Computed values

Fe2Co2MnO8 (space group C222_1)
functional: PBE+U
volume: 11.1 Å^3/atom

ScCu2InO4 (space group P-3m1)
functional: SevenNet-l3i5+D3(BJ) (machine-learned potential)
volume: 13.3 Å^3/atom

AgInTe2 (space group P-4m2)
functional: DFT-PBEsol
volume: 33.7 Å^3/atom
observed: AgInTe2 (I-42d): volume = 33.02 Å³/atom (diffraction)

Ga4PNSb2 (space group I-4)
functional: PET-OMat-S (machine-learned potential)
volume: 21.7 Å^3/atom

ordered Ga0.625Al0.375N (space group Cm), (001)-plane biaxial strain: -2.4%
functional: DFT-PBE
volume: 10.9 Å^3/atom

ThReB4 (space group Cmmm), (001)-plane biaxial strain: +1%
functional: DFT-PBEsol
volume: 11.1 Å^3/atom

CaMg2As2 (space group P-3m1), +1.6% biaxial strain in the (0001) plane
functional: DFT-PBEsol
volume: 23.4 Å^3/atom
observed: unstrained CaMg2As2 (P-3m1): volume = 23.26 Å³/atom (diffraction)

rock-salt magnesium selenide (space group Fm-3m)
functional: DFT-PBEsol
volume: 20.2 Å^3/atom

LiLaMo2O8 (space group I-4), P = 4 GPa
functional: DFT-PBEsol
volume: 12.4 Å^3/atom

Co6TaGeSi (space group P-6), spin polarisation off
functional: DFT-PBEsol
volume: 11.4 Å^3/atom

aluminum tantalate (space group Cmc2_1), P = 10 GPa
functional: MACE-MPA-0 (machine-learned potential)
volume: 11.4 Å^3/atom
observed: AlTaO4 (C2/m) at ambient pressure: volume = 11.73 Å³/atom (diffraction)

CdZnSSe (space group P3m1), at 6 GPa
functional: DFT-r2SCAN
volume: 21.9 Å^3/atom

OsRhAl2 (space group Fm-3m)
functional: DFT-r2SCAN
volume: 13.3 Å^3/atom

ScZn3C2 (space group P6/mmm)
functional: WC
volume: 12.1 Å^3/atom

TaNbMo2Al12 (space group Pmmm)
functional: DFT-r2SCAN
volume: 15.3 Å^3/atom

TaSi5Ge6 (space group C2)
functional: DFT-r2SCAN
volume: 22.2 Å^3/atom

cubic perovskite BaMoO3 (space group Pm-3m), -2% biaxial strain in the (110) plane
functional: vdW-DF-C09
volume: 12.8 Å^3/atom

Cd2SeTe (space group P-4m2)
functional: DFT-r2SCAN
volume: 32.0 Å^3/atom

Ca2ZrTiO6 (space group Pmm2)
functional: MACE-MPA-0 (machine-learned potential)
volume: 14.3 Å^3/atom

ZrPd4Te5Se5 (space group P3m1)
functional: rev-vdW-DF2
volume: 23.2 Å^3/atom

LiSr3SbO6 (space group R-3c)
functional: revPBE
volume: 14.9 Å^3/atom

Pb2TeS (space group R-3m)
functional: DFT-PBEsol
volume: 29.3 Å^3/atom

AuAg3 (space group R-3m)
functional: PET-OMat-S (machine-learned potential)
volume: 17.8 Å^3/atom

ordered Cd0.8Hg0.2S (space group I-4m2)
functional: PET-OMat-S (machine-learned potential)
volume: 26.3 Å^3/atom